Formula; Symmetry; Case; lab value; Functional; Result
magnesium germanium nitride (MgGeN2); #156; -; MgGeN2 (Pna21): density = 4.41 g/cm³ (X-ray density, X-ray powder diffraction); DFT-PBEsol; "lattice parameter along the a axis 3.209 angstrom; c 5.369 angstrom; density ρ 4.333 g/cm3; mean distance to the closest neighbouring atom 1.875 angstrom; shortest Mg–X distance (X in the first shell) 1.988 angstrom; longest Mg bond length in the first coordination shell 2.149 angstrom"
boron nitride (BN); #216; -1% biaxial strain in the (111) plane; "unstrained BN (cubic (fcc), F-43m): a = 3.615 Å; unstrained BN (cubic, zincblende, F-43m): density = 3.48 g/cm³ (theoretical density)"; DFT-PBEsol; "lattice parameter along the a axis 3.585 angstrom; density ρ 3.577 g/cm3; mean distance to the closest neighbouring atom 1.549 angstrom; shortest B–X distance (X in the first shell) 1.549 angstrom; longest B bond length in the first coordination shell 1.563 angstrom; lattice strain perpendicular to the (111) planes 0.165 %"
LuAuGe; #186; at 8 GPa; LuAuGe (P63mc) at ambient pressure: a = 4.378, c = 7.114 Å (X-ray diffraction); DFT-PBEsol; "lattice parameter along the a axis 4.312 angstrom; c 6.791 angstrom; density ρ 13.50 g/cm3; mean distance to the closest neighbouring atom 2.658 angstrom; shortest Lu–X distance (X in the first shell) 2.856 angstrom; longest Lu bond length in the first coordination shell 3.396 angstrom"
wurtzite zinc oxide; -; -1.5% biaxial strain in the (0001) plane; "unstrained ZnO (P63mc): density = 5.6 g/cm³ (pigment); unstrained ZnO (wurtzite, P63mc): a = 3.24, c = 5.18 Å"; DFT-PBEsol; "lattice parameter along the a axis 3.183 angstrom; c 5.294 angstrom; density ρ 5.818 g/cm3; mean distance to the closest neighbouring atom 1.960 angstrom; shortest O–X distance (X in the first shell) 1.960 angstrom; longest O bond length in the first coordination shell 1.964 angstrom"
cubic strontium fluoride; -; -; a = 5.8 Å (300 K), density = 4.24 g/cm³ (fluorite); DFT-PBEsol; "lattice parameter along the a axis 5.757 angstrom; density ρ 4.372 g/cm3; mean distance to the closest neighbouring atom 2.493 angstrom; shortest F–X distance (X in the first shell) 2.493 angstrom; longest F bond length in the first coordination shell 2.493 angstrom"
Ba2N; R-3m; -; a = 4.029, c = 22.425 Å (293 K); DFT-PBEsol; "lattice parameter along the a axis 3.928 angstrom; c 22.44 angstrom; density ρ 4.797 g/cm3; mean distance to the closest neighbouring atom 2.706 angstrom; shortest Ba–X distance (X in the first shell) 2.706 angstrom; longest Ba bond length in the first coordination shell 2.706 angstrom"
HfSiC2; P3m1; -; -; DFT-PBEsol; "lattice parameter along the a axis 3.362 angstrom; c 5.328 angstrom; density ρ 7.345 g/cm3; mean distance to the closest neighbouring atom 1.948 angstrom; shortest C–X distance (X in the first shell) 1.854 angstrom; longest C bond length in the first coordination shell 2.228 angstrom"
LaPb3; #221; at 4 GPa; LaPb3 (Pm-3m) at ambient pressure: a = 4.906 Å (diffraction); DFT-PBEsol; "lattice parameter along the a axis 4.780 angstrom; density ρ 11.56 g/cm3; mean distance to the closest neighbouring atom 3.380 angstrom; shortest Pb–X distance (X in the first shell) 3.380 angstrom; longest Pb bond length in the first coordination shell 3.380 angstrom; volume change -6.069 %"
zinc-blende ZnTe; -; -; a = 6.104 Å (cubic, 300 K), density = 5.51 g/cm³ (cubic, 298 K); DFT-PBEsol; "lattice parameter along the a axis 6.064 angstrom; density ρ 5.747 g/cm3; mean distance to the closest neighbouring atom 2.626 angstrom; shortest Te–X distance (X in the first shell) 2.626 angstrom; longest Te bond length in the first coordination shell 2.626 angstrom"
rock-salt barium telluride; -; at 2 GPa; "BaTe (Fm-3m) at ambient pressure: density = 5.13 g/cm³ (298 K); BaTe (rock-salt, Fm-3m) at ambient pressure: a = 6.99 Å (298 K)"; DFT-PBEsol; "lattice parameter along the a axis 6.823 angstrom; density ρ 5.540 g/cm3; mean distance to the closest neighbouring atom 3.411 angstrom; shortest Ba–X distance (X in the first shell) 3.411 angstrom; longest Ba bond length in the first coordination shell 3.411 angstrom; volume change -5.345 %"
rock-salt titanium nitride; -; -; a = 4.234 Å (rock salt (B1), powder, X-ray diffraction), density = 5.4 g/cm³ (cubic, 293 K); DFT-PBEsol; "lattice parameter along the a axis 4.205 angstrom; density ρ 5.529 g/cm3; mean distance to the closest neighbouring atom 2.102 angstrom; average bond length from N to its 6 closest atoms 2.102 angstrom"
SrPd2P2; #69; -; -; DFT-PBEsol; "lattice parameter along the a axis 5.947 angstrom; b lattice parameter 5.951 angstrom; c 9.702 angstrom; density ρ 7.011 g/cm3; mean distance to the closest neighbouring atom 2.523 angstrom; average bond length from Sr to its 16 closest atoms 3.195 angstrom"
ordered AlP0.5As0.5; #160; -; -; DFT-PBEsol; "lattice parameter along the a axis 3.942 angstrom; c 38.64 angstrom; density ρ 3.063 g/cm3; mean distance to the closest neighbouring atom 2.398 angstrom"
TiAgAl2; #156; -; -; DFT-PBEsol; "lattice parameter along the a axis 2.861 angstrom; c 9.142 angstrom; density ρ 5.372 g/cm3; mean distance to the closest neighbouring atom 2.786 angstrom"
D03 Cu3Al; -; -; a = 5.84 Å (DO_3); DFT-PBEsol; "lattice parameter along the a axis 5.767 angstrom; density ρ 7.536 g/cm3; mean distance to the closest neighbouring atom 2.497 angstrom"
CaCd2P2; #164; +2.4% biaxial strain in the (0001) plane; unstrained CaCd2P2 (CaAl2Si2 type, P-3m1): a = 4.277, c = 7.031 Å (X-ray diffraction), density = 4.87 g/cm³ (X-ray density, X-ray diffraction); DFT-PBEsol; "lattice parameter along the a axis 4.354 angstrom; c 6.816 angstrom; density ρ 4.850 g/cm3; mean distance to the closest neighbouring atom 2.714 angstrom; shortest P–X distance (X in the first shell) 2.644 angstrom; longest P bond length in the first coordination shell 2.994 angstrom"
zinc-blende gallium phosphide; -; -; a = 5.451 Å (zincblende, 298 K), density = 4.13 g/cm³ (theoretical density); DFT-PBEsol; "lattice parameter along the a axis 5.436 angstrom; density ρ 4.164 g/cm3; mean distance to the closest neighbouring atom 2.354 angstrom; average bond length from P to its 4 closest atoms 2.354 angstrom"
hexagonal lithium phosphide; #194; -; a = 4.27, c = 7.6 Å (DO18), density = 1.43 g/cm³ (hexagonal); DFT-PBEsol; "lattice parameter along the a axis 4.230 angstrom; density ρ 1.469 g/cm3"
2H-tin disulfide; #164; +0.5% biaxial strain in the (0001) plane; "unstrained SnS2 (CdI2-type layered, P-3m1): a = 3.67 Å (single crystal, HRTEM); unstrained SnS2 (P-3m1): density = 4.5 g/cm³ (288 to 298 K)"; PBE+D3(BJ); "lattice parameter along the a axis 3.686 angstrom; c 5.758 angstrom; density ρ 4.481 g/cm3; mean distance to the closest neighbouring atom 2.588 angstrom; shortest S–X distance (X in the first shell) 2.588 angstrom; longest S bond length in the first coordination shell 2.588 angstrom"
cubic zinc sulfide; -; -; a = 5.41 Å (quoted from Landolt-Börnstein), density = 4.09 g/cm³ (sphalerite); DFT-PBEsol; "lattice parameter along the a axis 5.359 angstrom; density ρ 4.206 g/cm3; mean distance to the closest neighbouring atom 2.320 angstrom; shortest S–X distance (X in the first shell) 2.320 angstrom; longest S bond length in the first coordination shell 2.320 angstrom"
zinc-blende cadmium telluride; #216; -; a = 6.477 Å, density = 5.86 g/cm³ (cubic); DFT-PBEsol; "lattice parameter along the a axis 6.493 angstrom; density ρ 5.825 g/cm3; mean distance to the closest neighbouring atom 2.811 angstrom; average bond length from Te to its 4 closest atoms 2.811 angstrom"
shandite-type Ni3Sn2S2; R-3m; -; a = 5.468, c = 13.192 Å (shandite, rhombohedral, 293 K, hexagonal setting, powder XRD), density = 6.97 g/cm³ (rhombohedral, calculated from X-ray cell); DFT-PBEsol; "lattice parameter along the a axis 5.424 angstrom; c 13.03 angstrom; density ρ 7.168 g/cm3; mean distance to the closest neighbouring atom 2.315 angstrom"
rhombohedral yttrium oxyfluoride; -; at 10 GPa; "YOF (R-3m) at ambient pressure: a = 3.82, c = 18.97 Å; YOF (rhombohedral, R-3m) at ambient pressure: density = 5.23 g/cm³ (powder, X-ray density, X-ray diffraction)"; DFT-PBEsol; "lattice parameter along the a axis 3.693 angstrom; c 18.32 angstrom; density ρ 5.707 g/cm3; mean distance to the closest neighbouring atom 2.245 angstrom; shortest O–X distance (X in the first shell) 2.200 angstrom; longest O bond length in the first coordination shell 2.219 angstrom"
cubic rhenium trioxide; -; at 20 GPa; "ReO3 (Pm-3m) at ambient pressure: density = 7.43 g/cm³; ReO3 (cubic, Pm-3m) at ambient pressure: a = 3.75 Å"; DFT-PBEsol; "lattice parameter along the a axis 3.665 angstrom; density ρ 7.899 g/cm3; mean distance to the closest neighbouring atom 1.833 angstrom; shortest Re–X distance (X in the first shell) 1.833 angstrom; longest Re bond length in the first coordination shell 1.833 angstrom; volume change -6.424 %"